Calculated properties

With r2SCAN+rVV10, we obtain for cubic Cs<sub>2</sub>CuSbCl<sub>6</sub> an E<sub>form</sub> of -1.56 eV per atom.
Calculations on TiIrH [P4/mmm, no. 123] with r2SCAN yield an E<sub>form</sub> of -0.62 eV per atom.
Calculations on WNiIr [Imm2] with r2SCAN yield an E<sub>form</sub> of -0.20 eV per atom.
Calculations on EuHg3 [P63/mmc] with r2SCAN yield an E<sub>form</sub> of -0.47 eV per atom.
Calculations on Li<sub>2</sub>Cu<sub>5</sub>S<sub>5</sub> [P3m1, no. 156] with r2SCAN yield an E<sub>form</sub> of -0.50 eV per atom.
Calculations on Sr<sub>2</sub>NiFeO<sub>6</sub> [P4/mmm, no. 123] with r2SCAN yield an E<sub>form</sub> of -2.05 eV per atom.
Calculations on NiCl<sub>2</sub> (nickelous chloride) [Fd-3m, no. 227] with r2SCAN+U yield an E<sub>form</sub> of -1.04 eV per atom. Experiment gives NiCl2 (trigonal, R-3m) a formation enthalpy of -305 kJ/mol (298 K).
Calculations on CdSe (cadmium(II) selenide) [P6<sub>3</sub>/mmc, no. 194] with r2SCAN+rVV10 yield an E<sub>form</sub> of -0.63 eV per atom. Measurements on CdSe (P63mc) find a formation enthalpy of -143 kJ/mol (298 K, experimental value quoted from handbooks).
Calculations on BaLaTiMoO<sub>6</sub> [Pc, no. 7] with r2SCAN yield an E<sub>form</sub> of -3.10 eV per atom.
Calculations on CuIrF6 [P-1] with r2SCAN yield an E<sub>form</sub> of -1.73 eV per atom.
With r2SCAN, we obtain for BaAlGe [P6<sub>3</sub>/mmc, no. 194] an E<sub>form</sub> of -0.58 eV per atom.
With r2SCAN+rVV10, we obtain for Rb<sub>2</sub>KVCl<sub>5</sub> [P4/mmm, no. 123] an E<sub>form</sub> of -2.12 eV per atom.
With r2SCAN+rVV10, we obtain for RbBr3 [P4/mmm] an E<sub>form</sub> of -0.99 eV per atom. Experiment gives RbBr3 (Pnma) a formation enthalpy of -100 kcal/mol (298 K).
Calculations on B19 MoIr [Pmma] with r2SCAN yield an E<sub>form</sub> of -0.35 eV per atom.
With r2SCAN+rVV10, we obtain for RhSiTe<sub>3</sub> [R-3, no. 148] an E<sub>form</sub> of -0.32 eV per atom.
With r2SCAN, we obtain for NaCu<sub>2</sub>VO<sub>4</sub> [I-42m, no. 121] (NSP calculation) an E<sub>form</sub> of -1.69 eV per atom.